Computed values

When triclinic C$_{22}$H$_{12}$N$_{2}$O$_{2}$S (No. 2) (at a pressure of 4 GPa) is calculated with SevenNet-l3i5+D3(BJ) (machine-learned potential), the volume is 8 Å³/atom. Experiment gives C22H12N2O2S (P-1) at ambient pressure a volume of 10.21 Å³/atom (173 K, diffraction). When orthorhombic CIF$_{3}$ (No. 36) (-0.75% biaxial strain parallel to (010)) is calculated with PBEsol+D3, the energy relative to the unstrained cell is 0.121 meV/atom and the mean in-plane stress, positive in tension is -0.150 GPa. We ran WC on monoclinic TiZrHf$_{2}$N$_{4}$ (No. 12) (+2% strain applied along the [100] axis) and found that its density of states within about 0.2 eV of the Fermi level is 0.363 states/eV per atom. When monoclinic SnRhTe (No. 14) is calculated with mTASK, the onset of strong absorption (10 per μm) is 1.113 eV, the reflectance at 589 nm is 46.77 %, the refractive index at 589 nm is 4.476, the extinction coefficient at 589 nm is 1.910, the refractive index at 193 nm is 1.470 and the extinction coefficient at 193 nm is 2.317. We ran GGA-PBEsol on Rb2Ge3Te5 (C2/m) (remark: without LO-TO splitting) and found that its top optical phonon is 199 cm-1. We ran PET-MAD-S 1.6 (machine-learned potential) on PtPd3P (C2/m) (+2% biaxial strain in the (001) plane) and found that its volume is 16 Å³/atom. When Mg2PN3 (Cmc21) is calculated with GAM, the shear modulus (Hill average) is 93.49 GPa, the Young's modulus (Hill average) is 232.3 GPa, the Poisson's ratio (Hill average) is 0.242, the longitudinal speed of sound in a polycrystal is 9.472 km/s and the transverse speed of sound in a polycrystal is 5.524 km/s. We ran GGA-PBEsol on trigonal MoAlN$_{2}$ (No. 164) and found that its volume is 9 Å³/atom. We ran GGA-PBEsol on tetragonal CaC$_{2}$ (No. 139) (+4.5% biaxial strain parallel to (001)) and found that its hole mass (harmonic mean over directions) is 2.036 m_e, its energy relative to the unstrained cell is 21.63 meV/atom and its mean in-plane stress, positive in tension is 4.533 GPa. When trigonal RuTi$_{2}$ (No. 164) is calculated with GGA-PBEsol, the energy of formation is -0.5 eV/atom. We ran r²SCAN+rVV10 on Sn5Te6 (R-3m) and found that its density of states within about 0.4 eV of the Fermi level is 0.416 states/eV per atom. We ran r2SCAN meta-GGA on GaAl4N2As3 (I-4m2) (on the lattice of InAl4N2As3) and found that its shear modulus (Hill average) is 57.84 GPa, its Young's modulus (Hill average) is 142.0 GPa, its elastic constant C11 is 170.5 GPa, its elastic constant C12 is 43.01 GPa, its elastic constant C13 is 60.25 GPa and its elastic constant C33 is 119.5 GPa.